With r2SCAN, we obtain for a Zn_Al center (next to 2 Ir and 6 Rh) in Al6IrRh5 (C2/m) (1-in-18 replacement) a lattice constant a of 4.216 Å, a lattice constant b of 12.65 Å, a lattice constant c of 5.958 Å, a mean distance from the doped site to its 8 nearest neighbours of 2.604 Å and a change in volume per atom of -0.030 %. Calculations on a Sr_Bi center in Bi2O9Si3 (P63/m) (1-in-4 replacement) with HSE06 yield a lattice constant a of 6.782 Å, a lattice constant c of 9.857 Å, a mean distance from the doped site to its 3 nearest neighbours of 2.493 Å and a change in volume per atom of -0.127 %. Calculations on HfS4Sn (C2/m) with r2SCAN+D3(BJ) yield a lattice constant a of 12.11 Å, a lattice constant b of 3.637 Å and a lattice constant c of 6.378 Å. With r2SCAN, we obtain for monoclinic BaBiO3 (C2/m) a lattice constant a of 10.64 Å, a lattice constant b of 6.150 Å and a lattice constant c of 6.207 Å. As measured, it has a = 4.354 Å (perovskite, pseudo-cubic cell parameter of monoclinic crystal, powder x-ray diffraction, on the paper's own axes). With r2SCAN, we obtain for AlIr3V2 (P4/mmm) a lattice constant a of 2.801 Å and a lattice constant c of 10.39 Å. Calculations on a H_F center in FO3PSr (P21/c) (1-in-4 replacement) with r2SCAN yield a lattice constant a of 6.707 Å, a lattice constant b of 7.092 Å, a lattice constant c of 8.728 Å, a mean distance from the doped site to its nearest neighbour of 1.410 Å and a change in volume per atom of -0.444 %. With r2SCAN, we obtain for a Pt_B center in chalcopyrite BCuS2 (1-in-8 replacement) a lattice constant a of 5.001 Å, a lattice constant c of 9.340 Å, a mean distance from the doped site to its 4 nearest neighbours of 2.313 Å and a change in volume per atom of 3.820 %. Calculations on a Ti_Ba center in BaNiO3 (P63mc) (1-in-6 replacement) with PBEsol yield a lattice constant a of 5.554 Å, a lattice constant c of 4.880 Å, a mean distance from the doped site to its 18 nearest neighbours of 3.037 Å and a change in volume per atom of 0.717 %. Calculations on LaCuO3 (Ama2) with r2SCAN yield a lattice constant a of 5.424 Å, a lattice constant b of 12.74 Å and a lattice constant c of 4.024 Å. Calculations on a Zr_Nb center in CInNbV (P-3m1) (1-in-8 replacement) with r2SCAN yield a lattice constant a of 3.129 Å, a lattice constant c of 13.93 Å, a mean distance from the doped site to its 3 nearest neighbours of 2.252 Å and a change in volume per atom of 0.996 %. Calculations on a W_Ti center (next to 8 Al and 4 Ti) in AgAl4Ti3 (P2/m) (W doping level: 8.33%) with r2SCAN yield a lattice constant a of 4.923 Å, a lattice constant b of 2.826 Å, a lattice constant c of 9.407 Å, a mean distance from the doped site to its 12 nearest neighbours of 2.805 Å and a change in volume per atom of -0.512 %. Calculations on LaNRu2Si2 (I4/mmm) with r2SCAN yield a lattice constant a of 4.104 Å, a lattice constant c of 11.42 Å, a density of 7.101 g/cm³, a mean distance to the nearest neighbour of 2.131 Å and a shortest distance between two atoms of 1.735 Å. With r2SCAN, we obtain for a Ti_Sc center in AlGaInN4Sc (Pm) (1-in-4 replacement) a lattice constant a of 5.419 Å, a lattice constant b of 3.317 Å, a lattice constant c of 5.714 Å, a mean distance from the doped site to its 4 nearest neighbours of 1.939 Å and a change in volume per atom of -0.435 %. Calculations on Ni2AuSn2Sb2 (R-3m) with r2SCAN yield a lattice constant a of 4.303 Å, a lattice constant c of 26.51 Å, a density of 9.319 g/cm³, a mean distance to the nearest neighbour of 2.670 Å and a shortest distance between two atoms of 2.592 Å. With r2SCAN+rVV10, we obtain for an As_Te center (next to 3 Ge) in Bi2Ge2S2Te3 (R3m) (As doping level: 16.7%) a lattice constant a of 4.072 Å, a lattice constant c of 51.87 Å, a mean distance from the doped site to its 3 nearest neighbours of 2.559 Å and a change in volume per atom of -2.480 %. With r2SCAN, we obtain for Ge2IrNi2Si (P4mm) a lattice constant a of 3.765 Å, a lattice constant c of 5.785 Å, a density of 9.779 g/cm³, a mean distance to the nearest neighbour of 2.356 Å and a mean distance from Ir to its 9 nearest neighbours of 2.618 Å. Calculations on H6KMg2Rb (P4/mmm) with r2SCAN yield a lattice constant a of 4.046 Å and a lattice constant c of 8.093 Å. With r2SCAN, we obtain for BaGaTaO5 (C2/c) a lattice constant a of 7.081 Å, a lattice constant b of 9.457 Å and a lattice constant c of 7.555 Å. With r2SCAN, we obtain for a Pb_Mg center in ilmenite-type GeMgO3 (R-3) (1-in-8 replacement) a lattice constant a of 5.011 Å, a lattice constant c of 14.01 Å, a mean distance from the doped site to its 6 nearest neighbours of 2.395 Å and a change in volume per atom of 4.721 %. Calculations on a Co_Ru center in AsMnRu2 (Fm-3m) (1-in-16 replacement) with PBEsol yield a lattice constant a of 5.945 Å, a mean distance from the doped site to its 8 nearest neighbours of 2.532 Å and a change in volume per atom of -0.641 %. Calculations on In substituting for Sn (site 1 of 4) in Sn4GeSi3 (R3m) (1 in 16) with PBEsol yield a lattice constant a of 4.192 Å, a lattice constant c of 42.63 Å, a mean distance from the doped site to its 4 nearest neighbours of 2.726 Å and a change in volume per atom of -0.302 %. With r2SCAN, we obtain for a Fe_Pd center (site 2 of 3) in CuGe3Pd4Sr2 (C222) (1-in-12 replacement) a lattice constant a of 6.116 Å, a lattice constant b of 6.179 Å, a lattice constant c of 10.21 Å, a mean distance from the doped site to its 4 nearest neighbours of 2.444 Å and a change in volume per atom of -0.654 %. With r2SCAN, we obtain for Al3As2GaP2 (Amm2) a lattice constant a of 3.939 Å, a lattice constant b of 7.872 Å and a lattice constant c of 11.14 Å. With r2SCAN, we obtain for Cu4S3Tl (P4/mmm) a lattice constant a of 3.857 Å and a lattice constant c of 9.413 Å. Measurements on Cu4S3Tl (P4/mmm) find a = 3.864 Å (4 K, neutron powder diffraction).